DFT results

Task: estimate the r2SCAN+rVV10 result for cadmium lanthanum manganese oxide (CdLa2MnO6) (R3, rhombohedral) (R3 atomic arrangement with 43% mixed pairs).
Answer: magnetization M 0.30 μB/atom

Q: What does r2SCAN-L give for UAu2 intermetallic (Cmmm, orthorhombic)?
A: The magnetization M is 0.00 μB/atom.

Q: What does LDA give for Pt4Ni3Sn intermetallic (I4/mmm, tetragonal) (magnetic ordering: ferromagnetic)?
A: The magnetization M is 0.21 μB/atom.

Task: estimate the HSE06 result for copper cobalt tin sulfide (Cu4CoSn2S7) (C2, monoclinic) (remark: not the ground state).
Answer: magnetization M 0.21 μB/atom

Task: estimate the HSE06 result for Fe2 Pb3 Rh8 Sn1 Zn2 (I4/mmm, tetragonal) (-0.8% strain applied along the [001] axis) (remark: doubtful: the run may have ended in a false, metastable or unconverged electronic or spin state).
Answer: magnetization M 0.54 μB/atom

Q: What does PBEsol give for Bi1 Fe1 Sb1 Sc3 Ti3 (P-6, hexagonal)?
A: The magnetization M is 0.24 μB/atom.

Task: estimate the r2SCAN result for Co2Ni3Pd3 intermetallic (P2/m, monoclinic) (under uniaxial strain of +2% in the [010] direction, other dimensions fixed).
Answer: magnetization M 0.89 μB/atom

Task: estimate the r2SCAN result for Rh2MnIn intermetallic (P4/mmm, tetragonal) (moments aligned ↑↑↓).
Answer: magnetization M 0.40 μB/atom

Q: What does WC give for rock salt erbium phosphide (+1.2% equibiaxial strain in (110)) (remark: not the ground state; doubtful: the run may have ended in a false, metastable or unconverged electronic or spin state)?
A: The magnetization M is 1.39 μB/atom.

Q: What does PBEsol give for HfZrOsCo intermetallic (F-43m, cubic)?
A: The magnetization M is 0.24 μB/atom.

Task: estimate the HSE06 result for calcium cobalt antimonide (CaCoSb2) (P4/nmm, tetragonal) (under an applied pressure of 2 GPa).
Answer: magnetization M 0.45 μB/atom

Task: estimate the HSE06+D3(BJ) result for C2CuN2Se2 (C2/m) (at 2 GPa) (remark: doubtful).
Answer: magnetization M 0.14 μB/atom

Q: What does TASK give for erbium tin oxide (ErSnO) (P4/nmm, tetragonal)?
A: The magnetization M is 0.93 μB/atom.

Task: estimate the r2SCAN result for FeCo3Ni4 intermetallic (Immm, orthorhombic) (cell parameters taken from FePt3Ni4).
Answer: magnetization M 1.44 μB/atom

Task: estimate the r2SCAN+SOC result for trigonal K3ErV2O8.
Answer: magnetization M 0.21 μB/atom

Q: What does r2SCAN give for HfTa2Fe3 (P4/mmm)?
A: The magnetization M is 0.35 μB/atom.

Task: estimate the rMS-RPBEl result for S2 Se2 Ti1 V1 (P-3m1, trigonal) (cell parameters taken from HfVS2Se2).
Answer: magnetization M 0.17 μB/atom

Q: What does LDA (VWN) give for NiPt3 intermetallic (Pm-3m, cubic) (cell parameters taken from NiCd3) (remark: doubtful)?
A: The magnetization M is 0.38 μB/atom.

Task: estimate the PBEsol result for NbNi8 intermetallic (I4/mmm, tetragonal) (+1.5% biaxial (100) strain at constant perpendicular cell length).
Answer: magnetization M 0.09 μB/atom

Q: What does GAM give for MnIr4CuGa2 intermetallic (P4/mmm, tetragonal)?
A: The magnetization M is 0.00 μB/atom.

Q: What does LDA give for magnesium scandium manganese sulfide (Mg2Sc3MnS8) (R-3m, rhombohedral) (under an applied pressure of 3 GPa) (remark: doubtful: the smearing may have much effect on the result)?
A: The magnetization M is 0.28 μB/atom.

Q: What does HSE06 give for Ba2 Cu1 O7 Si2 (P-421m, tetragonal) (under an applied pressure of 2 GPa)?
A: The magnetization M is 0.08 μB/atom.

Q: What does vdW-DF2 give for iron tungsten chloride (FeWCl7) (P1, triclinic)?
A: The magnetization M is 0.33 μB/atom.

Q: What does rev-vdW-DF2 give for VSn3Se8 (P-3m1) (-0.75% biaxial strain in the (0001) plane)?
A: The magnetization M is 0.10 μB/atom.

Q: What does HSE06 give for CoPt3 (P4/nmm)?
A: The magnetization M is 0.87 μB/atom.
Experiment gives Co0.25Pt0.75 (Pm-3m) a saturation moment per atom of 0.61 μB.

Q: What does BEEF-vdW give for vanadium tin telluride (VSn4Te10) (P-3m1, trigonal)?
A: The magnetization M is 0.12 μB/atom.

Q: What does PBEsol give for Ba1 O6 Pb1 Sc1 Ti1 (F-43m, cubic)?
A: The magnetization M is 0.09 μB/atom.

Task: estimate the LDA result for LaMnNP (P4/nmm) (+3% biaxial strain in the (001) plane).
Answer: magnetization M 0.05 μB/atom

Q: What does r2SCAN give for CoMo2Ru3 (P-6m2) (on the lattice of WMo2Ru3)?
A: The magnetization M is 0.38 μB/atom.

Task: estimate the r2SCAN result for CoIrAl intermetallic (F-43m, cubic) (FM configuration).
Answer: magnetization M 0.79 μB/atom

Q: What does LDA (VWN) give for CrCoPt6 (P4mm)?
A: The magnetization M is 0.00 μB/atom.

Task: estimate the HSE06 result for iron germanide (Fe3Ge) (Pm-3m, cubic) (FM configuration).
Answer: magnetization M 2.05 μB/atom
In the lab, Fe3Ge (cubic, Pm-3m) shows a saturation moment per atom of 1.65 μB.